DFT results

caesium tetrabromozincate [Pnma] (+1.5% uniaxial deformation along [010]) was studied in PBEsol, where its calculated minimum direct band gap equals 4.000 eV.
VRhAs [Pnma] was studied in PBE, where its volume equals 15 Å3/atom.
Within PBEsol, Ru3CoAl6 [P3m1] (+1% uniaxial deformation along [1-100]) is found to have a cell length a of 4.154 angstrom, a lattice constant c of 10.02 angstrom, a crystal density of 5.856 g/cc, a mean NN distance of 2.469 angstrom, a min. Ru–1NN distance of 2.459 angstrom and a maximum distance from Ru to its first-shell neighbors of 2.863 angstrom.
orthorhombic dicalcium silicide (-3% uniaxial deformation along [010]) was studied in PBEsol, where its cell length a equals 7.553 angstrom, its b equals 4.646 angstrom, its lattice constant c equals 9.034 angstrom, its crystal density equals 2.268 g/cc, its mean NN distance equals 3.005 angstrom and its min. Ca–1NN distance equals 2.937 angstrom. Measurements on Ca2Si (Pnma) find a = 7.691, b = 4.817, c = 9.048 Å (powder, diffraction, on the paper's own axes). Measurements on unstrained Ca2Si (Pnma) find a density of 2.12 g/cm³ (X-ray density).
Within PET-OMat-S (machine-learned potential), ordered Sc0.5In0.5N [R-3m] ((0001) plane strained biaxially by -1.2%) (remark: without LO-TO splitting) is found to have a maximum zone-center phonon frequency (no LO-TO splitting) of 558 cm^-1.
Within r2SCAN, double perovskite barium yttrium niobate (under biaxial strain of +1% in the (111) plane, other dimensions fixed) is found to have a wavenumber of the lowest-lying optical phonon at the Brillouin zone centre (negative if imaginary) of -71.11 cm^-1.
OsSnO [Pmn21] was studied in PBEsol, where its wavenumber of the lowest-lying optical phonon at the Brillouin zone centre (negative if imaginary) equals 67.98 cm^-1.
Within PBE, Al5BN3P3 [Cm] (at 3 GPa) is found to have a near-Fermi-level density of states (DOS, window half-width ≈ 0.4 eV) of 0.073 states/eV per atom.
Within PBEsol, Ti3Cr3Al2C4 [P-3m1] (lattice fixed to that of Ti3Ta3Al2C4) is found to have a near-Fermi-level density of states (DOS, window half-width ≈ 0.4 eV) of 0.702 states/eV per atom, a near-EF spin polarization of 34.94 % and a maximum site-projected spin moment of 1.149 μ_B.
A sheet of Bi5SbS9 was studied in r2SCAN+D4 (remark: doubtful), where its ionisation energy equals 6.4 eV.
CuBi2LaSe5 [P3m1] was studied in HSEsol, where its calculated minimum direct band gap equals 0.594 eV.
Within PBEsol, KLiWCl6 [F-43m] is found to have a ΔEf of -1.2 eV per atom.
Cd4TeSeS2 [Cm] was studied in PW91, where its electron band mass equals 0.07 m0.
WSiC2 [P63mc] (P = 5 GPa) was studied in PBEsol, where its volume equals 11 Å3/atom.
ZnCo2S4 [Fd-3m] was studied in PBEsol, where its calculated E_gap equals 0.5 eV.
Mg4VN4 [P-43m] ((110) plane strained biaxially by -1.2%) was studied in HSE06, where its total magnetic moment per atom equals 0.1 Bohr magnetons per atom.